DFT results

## AgAlS2 (P3m1), +2% uniaxial strain along [1-100]
GGA-PBEsol results
a: 3.543 angstrom
unit-cell edge length c: 6.724 angstrom
calculated density: 4.578 g/cm3
mean nearest-neighbor separation: 2.396 angstrom
shortest bond length from Ag to its first coordination sphere: 2.390 angstrom
longest Ag–X distance (X = first-shell neighbor): 2.667 angstrom
experiment: unstrained AgAlS2 (chalcopyrite, I-42d): density = 3.94 g/cm³; unstrained AgAlS2 (P3m1): a = 3.5, c = 6.84 Å (diffraction)

## MoWGeSi<sub>3</sub> (Amm2)
SCAN results
remark: doubtful: it includes the strain energy of another functional's geometry
ΔH<sub>f</sub>: -0.27 eV per atom

## GaInLu<sub>2</sub>Se<sub>6</sub> (P-6m2)
MACE-MPA-0+D3(BJ) (machine-learned potential) results
stiffness matrix element C44: 23.65 GPa
Hill-averaged Poisson ratio: 0.404
polycrystalline longitudinal sound velocity: 3.492 km s⁻¹
transverse wave speed c<sub>T</sub> in a polycrystalline solid: 1.402 km s⁻¹
Debye temperature Θ<sub>D</sub> from the average sound velocity: 159.1 K

## Al<sub>2</sub>GaScN<sub>4</sub> (Cm), uniaxially strained by -3% along [010]
GGA-PBE results
average volume per atom: 11.8 Å3/atom